Simulation summary

Compound; Symmetry; System; Functional; Remark; Result; experiment
V2CoNiSi8; C2/m; -; MACE-MPA-0 (machine-learned potential); -; "G_VRH 59.74 GPa; isotropic Young's modulus in the Voigt–Reuss–Hill (VRH) scheme 152.1 GPa; frequency of the highest optical mode at Γ in the computed cell 380.3 cm⁻¹; νH 0.273; longitudinal sound velocity vl (polycrystalline) 6.608 km s⁻¹; isotropic aggregate VS 3.693 km s⁻¹"; -
GaInSeTe; P3m1, no. 156; 2D form, number of layers: 1; r2SCAN; doubtful: it includes the strain energy of another functional's geometry; formation energy -0.55 eV/atom; -
WMo3N4 (tungsten molybdenum nitride); P-3m1, no. 164; Nb replacing Mo (site 2 of 2), sublattice concentration 1/12; PBEsol; -; substitution energy E_sub -1.39 eV; -
(11-20) Ge2SeSnTe2 surface; P3m1, no. 156; film thickness 6.3 Å; HSE06@PBE; -; calculated VBM–CBM gap 1.00 eV; -
(11-20) B2NP surface; R3m, no. 160; film thickness 8.7 Å; revPBE; doubtful: it includes the strain energy of another functional's geometry; surface energy γ 0.33 J/m2; -
corundum-type In2O3; R-3c; (0001) surface, 9.8 Å film; r2SCAN; -; ionization potential (IP) 6.70 eV; In2O3 (Ia-3): ionisation energy 8.15 eV
SnO2 (tin oxide); I4/m, no. 87; neutral O vacancy (site 2 of 2), O-rich limit, 36-atom supercell; PBEsol; -; formation enthalpy 3.85 eV; -
ZrCo6Si2Ge4; P-6m2; -; PET-OMat-S (machine-learned potential); -; "isotropic aggregate VS 3.611 km s⁻¹; θD^el 510.1 K"; -
BiSbSeTe2; -; neutral Bi vacancy (next to 4 Se and 2 Te) in a sheet, 20-atom supercell; PBE; doubtful: the moment doesn't fit the electron count, so bands are partly filled on this k-mesh; "calculated largest energy gap near the Fermi level 0.768 eV; calculated HOMO-LUMO gap 0.000 eV"; -
HfNbCrN3; P3m1; neutral Hf vacancy, 24-atom cell; PW91; doubtful: the cells may differ in a second way, such as a distortion that only some of them made, so their differences needn't come from the stated change; "DOS within ~0.4 eV of EF 0.287 states/eV per atom; spin polarization near EF 1.88 %; net spin magnetic moment per cell 10.08 Bohr magnetons; max. atomic spin moment ms 2.562 Bohr magnetons"; -
Mg3ZnO4 (magnesium zinc oxide); P4/mmm, no. 123; (110) face, film thickness 8.5 Å; PBEsol; -; ionization potential (IP) 4.85 eV; -
Tl; -; (0001) slab, ~14 Å thick, outermost Tl replaced by In; LDA; -; DOS within ~0.2 eV of EF 0.560 states/eV per atom; -
W3MoN4 (tungsten molybdenum nitride); P-6m2, no. 187; F replacing N (next to 6 W), sublattice concentration 1/12; r2SCAN; -; "lattice constant a 5.737 Å; c 2.940 Å; average distance from the impurity site to the 6 nearest atoms 2.386 Å; change in cell volume per atom 2.390 %"; -
(11-20) intermetallic K2CdZnBi2 surface; P-6m2, no. 187; film thickness 7.2 Å; HSE06; -; CBM depth below vacuum 3.29 eV; -
Li2PdAl; F-43m; Zn substituting for Al, 1 in 8; PBE; -; DOS within ~0.4 eV of EF 0.378 states/eV per atom; -
Fe3AlH (iron aluminum hydride); Pm-3m, no. 221; -; PBE; -; "DOS within ~0.4 eV of EF 0.726 states/eV per atom; spin polarization near EF -66.76 %; max. atomic spin moment ms 2.087 Bohr magnetons"; -
SnO (tin oxide); Pmn2_1, no. 31; 2D form, number of layers: 1; HSE06@PBE; -; calculated minimum direct band gap 3.655 eV; bulk SnO (P4/nmm): smallest direct gap 2.27 eV
WMoSi4 (tungsten molybdenum silicide); Cmmm, no. 65; (100) face, film thickness 6.7 Å; LDA; -; WF 4.50 eV; -
(110) modified-fluorite O2Ru surface; -; film thickness 5.1 Å; AM05; -; DOS within ~0.2 eV of EF 0.612 states/eV per atom; -
CdAs2O6; P-31m; -; HSE06@PBE; -; calculated minimum direct band gap 4.280 eV; -
(11-20) wurtzite InSb surface; -; film thickness 9.4 Å; HSE06; -; ionization potential (IP) 5.14 eV; InSb (F-43m): ionisation energy 4.8 eV (photoemission threshold)
LuNi2Ge2 (lutetium nickel germanide); I4/mmm, no. 139; -; r2SCAN; -; formation energy -0.65 eV/atom; -
Pb2SSe; R-3m, no. 166; neutral Se self-interstitial, 28-atom supercell; PBE; -; "calculated largest energy gap near the Fermi level 0.371 eV; calculated HOMO-LUMO gap 0.371 eV"; undoped PbS0.5Se0.5 (alloy, Fm-3m): band gap 0.33 eV (300 K)
Cs4Cd3PbBr12 (cesium cadmium lead bromide); Im-3m, no. 229; -; PET-OMat-S (machine-learned potential); -; "isotropic aggregate VS 1.439 km s⁻¹; θD^el 143.5 K"; -